Simulation summary

[r2SCAN meta-GGA] tetragonal BaPt2In2 (space group I4/mmm): density = 10.35 g/cm³, mean distance to the nearest neighbour = 2.888 Å, lattice constant a = 4.559 Å, lattice constant c = 11.69 Å, mean distance from the In site to its 4 nearest neighbours = 2.768 Å
[r2SCAN meta-GGA] CuSnBiTe (space group R3m): density = 6.854 g/cm³, mean distance to the nearest neighbour = 2.693 Å, lattice constant a = 4.454 Å, lattice constant c = 21.94 Å, mean distance from the Bi site to its first shell of neighbours = 2.769 Å
[r2SCAN meta-GGA] L12 Ag3Mg (space group Pm-3m): density = 8.258 g/cm³, mean distance to the nearest neighbour = 2.914 Å, lattice constant a = 4.120 Å, mean distance from the Mg site to its 12 nearest neighbours = 2.914 Å; vs lab value: a = 4.109 Å (diffraction)
[r²SCAN+rVV10] rhombohedral GeBi2SeTe3 (space group R3m): density = 7.233 g/cm³, mean distance to the nearest neighbour = 2.958 Å, lattice constant a = 4.265 Å, lattice constant c = 41.65 Å, mean distance from the Bi site to its 6 nearest neighbours = 3.099 Å
[r2SCAN meta-GGA] Na2ThBr2I4 (space group C2/m): density = 3.920 g/cm³, mean distance to the nearest neighbour = 2.958 Å, lattice constant a = 13.39 Å, lattice constant b = 8.571 Å, lattice constant c = 7.724 Å, β of the conventional cell = 115.3 °
[r2SCAN meta-GGA] tetragonal Pd2PtAg (space group P4/mmm): density = 13.79 g/cm³, mean distance to the nearest neighbour = 2.764 Å, lattice constant a = 2.764 Å, lattice constant c = 8.129 Å, mean distance from the Ag site to its 12 nearest neighbours = 2.824 Å
[r2SCAN meta-GGA] tetragonal PbPO2Br (space group I4mm): density = 6.592 g/cm³, mean distance to the nearest neighbour = 2.268 Å, lattice constant a = 3.597 Å, lattice constant c = 13.63 Å, mean distance from the P site to its 4 nearest neighbours = 1.911 Å
[r²SCAN+rVV10] trigonal AgGaTe2 (space group P3m1): density = 6.212 g/cm³, mean distance to the nearest neighbour = 2.617 Å, lattice constant a = 4.075 Å, lattice constant c = 16.09 Å, mean distance from the Ag site to its 4 nearest neighbours = 2.717 Å; vs lab value: AgGaTe2 (chalcopyrite, I-42d): density 6.08 g/cm³ (298 K)
[GGA-PBEsol] hexagonal NbMo3Ru4 (space group P-6m2): density = 11.19 g/cm³, mean distance to the nearest neighbour = 2.687 Å, lattice constant a = 2.755 Å, lattice constant c = 17.72 Å, mean distance from the Nb site to its 12 nearest neighbours = 2.790 Å
[r²SCAN+D3(BJ)] trigonal WSSe (space group P3m1): density = 8.505 g/cm³, mean distance to the nearest neighbour = 2.457 Å, lattice constant a = 3.230 Å, mean distance from the W site to its 6 nearest neighbours = 2.467 Å
[r2SCAN meta-GGA] NaCl-type GaTe: density = 6.501 g/cm³, mean distance to the nearest neighbour = 2.932 Å, lattice constant a = 5.864 Å, mean distance from the Ga site to its 6 nearest neighbours = 2.932 Å; vs lab value: GaTe (monoclinic, C2/m): density 5.44 g/cm³
[r2SCAN meta-GGA] tetragonal LaTaNbRu3 (space group I4/mmm): density = 11.04 g/cm³, mean distance to the nearest neighbour = 2.734 Å, lattice constant a = 4.471 Å, lattice constant c = 21.55 Å, mean distance from Nb to its 8 nearest neighbours = 2.701 Å, mean distance from Ta to its 8 nearest neighbours = 2.701 Å
[r2SCAN meta-GGA] monoclinic Li3GaP2O8 (space group C2/m): density = 3.533 g/cm³, mean distance to the nearest neighbour = 1.649 Å, lattice constant a = 8.026 Å, lattice constant b = 5.320 Å, lattice constant c = 6.174 Å, β of the conventional cell = 90.49 °
[r2SCAN meta-GGA] hexagonal SrCu2Al9 (space group P6/mmm): density = 3.494 g/cm³, mean distance to the nearest neighbour = 2.558 Å, lattice constant a = 8.010 Å, lattice constant c = 3.914 Å, mean distance from the Cu site to its 9 nearest neighbours = 2.507 Å
[r2SCAN meta-GGA] trigonal AgTlGeCl6 (space group P312): density = 3.798 g/cm³, mean distance to the nearest neighbour = 2.462 Å, lattice constant a = 6.703 Å, lattice constant c = 6.714 Å, mean distance from the Cl site to its first shell of neighbours = 2.320 Å
[r2SCAN meta-GGA] tetragonal AgY2Sc (space group P4/mmm): density = 5.159 g/cm³, mean distance to the nearest neighbour = 3.216 Å, lattice constant a = 3.537 Å, lattice constant c = 8.508 Å, mean distance from the Ag site to its 12 nearest neighbours = 3.275 Å
[GGA-PBEsol] tetragonal CsLiS (space group P4/nmm): density = 3.797 g/cm³, mean distance to the nearest neighbour = 2.827 Å, lattice constant a = 4.416 Å, lattice constant c = 7.710 Å, mean distance from the Li site to its 4 nearest neighbours = 2.535 Å
[r2SCAN meta-GGA] rhombohedral CdLa2SiO6 (space group R-3): density = 6.928 g/cm³, mean distance to the nearest neighbour = 1.967 Å, lattice constant a = 5.668 Å, lattice constant c = 13.29 Å, mean distance from the Cd site to its 6 nearest neighbours = 2.253 Å
[HSE06 hybrid DFT] Al3BAs4 (space group Pmm2): density = 3.984 g/cm³, mean distance to the nearest neighbour = 2.278 Å, lattice constant a = 3.826 Å, lattice constant b = 7.739 Å, lattice constant c = 5.511 Å, mean distance from the As site to its first shell of neighbours = 2.324 Å
[r2SCAN meta-GGA] tetragonal Ti4Se5 (space group I4/m): density = 5.722 g/cm³, mean distance to the nearest neighbour = 2.541 Å, lattice constant a = 8.143 Å, lattice constant c = 5.132 Å, mean distance from the Se site to its first shell of neighbours = 2.604 Å
[HSE06 hybrid DFT] tetragonal Hf2Ni2GaSb (space group I-42d): density = 10.43 g/cm³, mean distance to the nearest neighbour = 2.552 Å, lattice constant a = 5.966 Å, lattice constant c = 11.91 Å, mean distance from Ga to its 4 nearest neighbours = 2.589 Å
[r2SCAN meta-GGA] LiTi2As3 (space group P-4m2): density = 5.546 g/cm³, mean distance to the nearest neighbour = 2.590 Å, lattice constant a = 3.600 Å, lattice constant c = 7.564 Å, mean distance from the Li site to its 8 nearest neighbours = 2.666 Å
[r2SCAN meta-GGA] tetragonal ScZn2In (space group P4/mmm): density = 6.595 g/cm³, mean distance to the nearest neighbour = 2.947 Å, lattice constant a = 4.211 Å, lattice constant c = 4.125 Å, mean distance from the In site to its 12 nearest neighbours = 2.958 Å
[r2SCAN meta-GGA] CoPt2Ni (space group C2/m): density = 15.84 g/cm³, mean distance to the nearest neighbour = 2.637 Å, mean distance from Co to its 12 nearest neighbours = 2.662 Å